[PBEsol] HfPdRuCu (space group P4/mmm), superlattice with a 1 + 1 repeat: volume = 14.7 Å³ per atom
[SevenNet-l3i5 (machine-learned potential)] SrRhNiBiSb (space group Pma2), superlattice with a 2 + 2 repeat: volume = 22.9 Å³ per atom
[HSE06] ordered Hf0.5Ti0.5Cr2 (space group Pmma), superlattice with a 2 + 2 repeat: volume = 13.7 Å³ per atom
[PET-MAD-S 1.6 (machine-learned potential)] ordered Sr0.5Ca0.5F2 (space group P4/mmm), superlattice with a 3 + 3 repeat: volume = 14.8 Å³ per atom
[PBEsol] CsAg2IBrCl (space group Amm2), superlattice with a 1 + 1 repeat: volume = 34.4 Å³ per atom
[r2SCAN] MgCoPtSi2 (space group C2/m), superlattice with a 1 + 1 repeat: volume = 15.1 Å³ per atom
[MACE-MPA-0 (machine-learned potential)] Hf2TaNbCr8 (space group P-4m2), 2 + 2 superlattice: volume = 14.6 Å³ per atom
[r²SCAN+D3(BJ)] 3R-NbSe2 (space group R3m): volume = 22.0 Å³ per atom [experiment: volume = 21.62 Å³/atom (diffraction)]
[LDA] TlInSn2Bi2 (space group Pm), superlattice with a 1 + 1 repeat: volume = 28.1 Å³ per atom
[MACE-MPA-0 (machine-learned potential)] Ba2Sr3Pd (space group Immm): volume = 50.1 Å³ per atom
[PBEsol] TaMoVCrC2 (space group Pm), superlattice with a 2 + 2 repeat: volume = 11.5 Å³ per atom
[PBEsol] CuAgSc2S4 (space group I-4), superlattice with a 1 + 1 repeat: volume = 21.7 Å³ per atom
[PBEsol] YCu2Ni2In (space group P-4m2), 2 + 2 superlattice: volume = 14.6 Å³ per atom
[PET-MAD-S 1.6 (machine-learned potential)] Au2In2Bi (space group P-3m1): volume = 24.8 Å³ per atom
[HSE06] MoPt (space group Pmma): volume = 14.9 Å³ per atom
[EAM (force field)] TaCoNiAl (space group R-3m), superlattice with a 2 + 2 repeat: volume = 13.7 Å³ per atom
[r2SCAN] Ti6NbMoCu4 (space group Pmmm), superlattice with a 1 + 1 repeat: volume = 15.1 Å³ per atom
[r2SCAN] ordered Hf2OsAl1.5In1.5 (space group P-3m1), superlattice with a 2 + 2 repeat: volume = 18.3 Å³ per atom
[PBEsol] CuAgO3 (space group C2), superlattice with a 1 + 1 repeat: volume = 11.1 Å³ per atom
[BEEF-vdW] Ti2Co4IrPt (space group P4/mmm), superlattice with a 1 + 1 repeat: volume = 12.7 Å³ per atom
[PBEsol] BaPt2Ag2Au (space group Cccm): volume = 20.3 Å³ per atom
[SevenNet-l3i5 (machine-learned potential)] Ga2Al2N3P (space group R3m): volume = 12.7 Å³ per atom
[PET-MAD-S 1.6 (machine-learned potential)] Sc4BC (space group Imma), superlattice with a 1 + 1 repeat: volume = 19.0 Å³ per atom
[r2SCAN] Ag2In (space group Cmcm): volume = 18.9 Å³ per atom
[SevenNet-0 (machine-learned potential)] Co2NiCuIn4 (space group Pmm2): volume = 15.8 Å³ per atom
[PBEsol] Zr3AlC (space group Pm-3m): volume = 18.0 Å³ per atom
[HSE06] TiNbBi (space group P4/nmm): volume = 19.4 Å³ per atom
[PBEsol] SnGe4C (space group Cm): volume = 20.2 Å³ per atom
[PBEsol] ordered SrSi0.5Ge0.5O3 (space group Pmma), superlattice with a 2 + 2 repeat: volume = 10.4 Å³ per atom
[HSE06] Sn3Ge3S2Se2Te2 (space group Pmn21), superlattice with a 2 + 2 repeat: volume = 26.4 Å³ per atom
[PBEsol] BaSiGe (space group P2/m), superlattice with a 1 + 1 repeat: volume = 26.0 Å³ per atom
[PET-OMat-S (machine-learned potential)] NbS (space group P-6m2): volume = 15.8 Å³ per atom [experiment: volume = 15.55 Å³/atom (diffraction)]